Simulation summary

Q: What does DFT-PBE give for RuCo7 (No. 38) (-1% uniaxial strain along [010])?
A: The magnetic moment is 1.37 μB per atom.

Task: estimate the DFT (r2SCAN) result for LaFe5 (No. 191).
Answer: magnetic moment 2.03 μB per atom

Q: What does DFT-PBEsol give for Fe5Ga3Al2 (No. 12)?
A: The magnetic moment is 0.87 μB per atom.

Q: What does hybrid DFT (HSE06) give for HfVN2 (No. 123) (remark: doubtful)?
A: The magnetic moment is 0.52 μB per atom.

Q: What does DFT-PBE give for CuMnSb (I-4m2) (+2% biaxial strain in the (100) plane)?
A: The magnetic moment is 0.00 μB per atom.

Task: estimate the rSCAN result for α-Fe2O3 (+4.5% biaxial strain in the (0001) plane, other dimensions held).
Answer: magnetic moment 0.00 μB per atom
Experimentally, unstrained Fe2O3 (α (hematite), R-3c) has a saturation moment per atom of 0.002 μB (in a saturating field, along perpendicular to [111], weak ferromagnetic moment of canted antiferromagnet).

Task: estimate the DFT (r2SCAN) result for CoCu (No. 194).
Answer: magnetic moment 0.91 μB per atom

Task: estimate the AM05 result for Cu2NiSe3 (No. 187).
Answer: magnetic moment 0.00 μB per atom

Q: What does DFT (r2SCAN) give for YMnTlO4 (No. 129)?
A: The magnetic moment is 0.43 μB per atom.

Q: What does DFT (r2SCAN) give for Sr4MgV3O12 (P1)?
A: The magnetic moment is 0.05 μB per atom.

Q: What does DFT-PBEsol give for MnCoNi6 (No. 25) (+1% uniaxial strain along [010])?
A: The magnetic moment is 1.05 μB per atom.

Task: estimate the DFT-PBEsol result for NiY2O4 (No. 139).
Answer: magnetic moment 0.07 μB per atom

Q: What does DFT-PBEsol give for FeAl (No. 221) (+2.4% biaxial strain in the (001) plane, other dimensions held)?
A: The magnetic moment is 0.37 μB per atom.

Q: What does DFT (r2SCAN) give for SrV2AgO6 (Cmmm)?
A: The magnetic moment is 0.10 μB per atom.

Task: estimate the RPBE result for Ti4FeIr2Cu (No. 166).
Answer: magnetic moment 0.08 μB per atom

Q: What does DFT (LDA) give for Co5Ge2Si3 (No. 12)?
A: The magnetic moment is 0.14 μB per atom.

Q: What does PBE+D3(BJ) give for HfVS4 (No. 164) (-1% biaxial strain in the (0001) plane)?
A: The magnetic moment is 0.17 μB per atom.

Task: estimate the DFT-PBE result for La2Co3Si2 (P21/c).
Answer: magnetic moment 0.07 μB per atom

Task: estimate the DFT-PBE result for FeCo2CSn (No. 123) (+1.5% biaxial strain in the (001) plane, other dimensions held) (remark: doubtful).
Answer: magnetic moment 0.54 μB per atom

Task: estimate the hybrid DFT (HSE06) result for La3CeO4 (No. 38) (at 15 GPa).
Answer: magnetic moment 0.62 μB per atom

Q: What does DFT (LDA) give for hexagonal MnPtGa (spins ferromagnetic)?
A: The magnetic moment is 1.19 μB per atom.
Experiment gives MnPtGa (Ni2In type, P63/mmc) a saturation moment per atom of 0.8767 μB (powder, 4 K, VSM magnetometry).

Q: What does hybrid DFT (HSE06) give for CdCl2-type NiCl2 (-2% biaxial strain in the (0001) plane)?
A: The magnetic moment is 0.67 μB per atom.

Task: estimate the DFT-PBEsol result for MnFePt6 (No. 123).
Answer: magnetic moment 1.11 μB per atom

Task: estimate the rev-vdW-DF2 result for FeNbSe4 (No. 187).
Answer: magnetic moment 0.25 μB per atom